At the PET-OMat-S (machine-learned potential) level, Cl6K2W (Fm-3m) shows a mean atomic volume of 28.3 Å³ per atom.

According to PBE, C2TaV (R-3m) has a mean atomic volume of 10.2 Å³ per atom.

According to PBEsol, KMgSb (P4/nmm) has a mean atomic volume of 31.0 Å³ per atom. Experimentally, it has a volume of 31.65 Å³/atom (diffraction).

At the PET-OMAD-S+D3(BJ) (machine-learned potential) level, InGaAl2N4 (P-6m2) (at 6 GPa) shows a mean atomic volume of 11.0 Å³ per atom.